1. Zr3C2 (R-3m): DFT (LDA) calculated VBM–CBM gap 0.0 eV
2. AuRu$_{2}$Nb$_{2}$ (#127), platinum-on-gold substitution (Pt$_{\mathrm{Au}}$), 1/6 substitution: r2SCAN+rVV10 density of states within about 0.4 eV of the Fermi energy 0.581 states/eV per atom
3. In3Se2S2 (C2/m): PET-OMat-S (machine-learned potential) (remark: without LO-TO splitting) top zone-centre optical mode 212 cm⁻¹
4. Pt$_{5}$Co(010) surface (#65), 11.6 Å slab: MACE-MPA-0 (machine-learned potential) γ$_{surf}$ 1.9 J m-2
5. Ag$_{5}$Au$_{4}$(110) surface (#139), 12.2 Å slab: mBEEF density of states within about 0.2 eV of the Fermi energy 0.283 states/eV per atom
6. Mo$_{3}$V$_{4}$ (#166), neutral vanadium vacancy (Vac$_{\mathrm{V}}$) (site 1 of 2), 28-atom host supercell, V-rich regime: PET-MAD-S 1.6 (machine-learned potential) E$_{form}$ 3.6 eV
7. ordered Sc$_{2}$Si$_{1.5}$Ge$_{0.5}$O$_{7}$ (#166): OFR2 lowest photon energy hν with α ≥ 10 μm⁻¹ 4.775 eV, optical reflectance for 589 nm light 13.70 %, index of refraction n for 589 nm light 2.175, absorption index k at 589 nm 0.000, index of refraction n for 193 nm light 2.459, absorption index k at 193 nm 1.023
8. Ba$_{3}$SiCl$_{2}$ (#71), selenium-on-chlorine substitution (Se$_{\mathrm{Cl}}$), 1/10 substitution: DFT-HSE06 (remark: doubtful: it includes the strain energy of another functional's geometry) energy of substitution 0.2 eV
9. IrRuTaSc (#216), zirconium-on-tantalum substitution (Zr$_{\mathrm{Ta}}$), 1/8 substitution: AM05 density of states within about 0.4 eV of the Fermi energy 0.809 states/eV per atom
10. delta-titanium hydride: DFT (LDA) atomic volume 7 Å3/atom [experiment: volume 7.42 Å³/atom (diffraction)]
11. ZnMn$_{4}$N$_{3}$ (#194), aluminum-on-zinc substitution (Al$_{\mathrm{Zn}}$), with 25% aluminum: DFT-r2SCAN density of states within about 0.4 eV of the Fermi energy 0.531 states/eV per atom, spin polarization near the Fermi level 17.23 %, net μ$_{spin}$ per cell 43.73 Bohr magnetons, maximum site-projected spin moment 3.112 Bohr magnetons
12. Al$_{4}$Pt$_{3}$Co (#229): PET-OMat-S (machine-learned potential) bulk elastic modulus 175 GPa
13. rubidium iodate (#31), fluorine-on-oxygen substitution (F$_{\mathrm{O}}$) (2-fold site), 1/24 substitution: DFT-r2SCAN energy of substitution -0.7 eV
14. AlAg$_{2}$ (#8), neutral silver vacancy (V$_{\mathrm{Ag}}$) (site 1 of 4), 36-atom host supercell, Al-rich regime: DFT-PBEsol E$_{form}$ 0.8 eV
15. AlB2-type zirconium diboride: r2SCAN+SOC density of states within about 0.2 eV of the Fermi energy 0.102 states/eV per atom
16. Ca2In2S5 (P-3m1): rVV10 calculated VBM–CBM gap 0.5 eV
17. Sr5O4 (I4/m), (001) surface, 10.4 Å film: HISS+SOC calculated minimum direct band gap 0.790 eV
18. ZrSeTe (#186), freestanding sheet, 1 layer thick: optB86b-vdW E$_{vac}$ − E$_{F}$ 5.0 eV
19. VCaF$_{4}$ (#109), oxygen-on-fluorine substitution (O$_{\mathrm{F}}$) (next to 1 Ca and 2 V), 1/16 substitution: r2SCAN+rVV10 net μ$_{spin}$ per cell 11 Bohr magnetons, maximum site-projected spin moment 2.399 Bohr magnetons
20. ordered Hf$_{0.2}$Zr$_{0.4}$Ti$_{0.4}$N(110) surface (#107), 8.9 Å slab: DFT-HSE06 density of states within about 0.2 eV of the Fermi energy 0.306 states/eV per atom
21. ordered Hf$_{0.5}$Zr$_{0.5}$Si$_{0.5}$Ge$_{0.5}$O$_{4}$ (#119): optB88-vdW CBM effective mass 0.79 m_e
22. HgZn4Te5 (Imm2), (010) surface, 10.9 Å film: r2SCAN+rVV10 ionization energy 5.2 eV
23. Ru$_{2}$MnSb (#225), cobalt-on-manganese substitution (Co$_{\mathrm{Mn}}$), 1/8 substitution: DFT-HSE06 energy of substitution 0.4 eV
24. ordered Zr$_{0.5}$Ti$_{0.5}$Ni$_{2}$Si$_{6}$ (#12): DFT-HSE06 calculated VBM–CBM gap 0.0 eV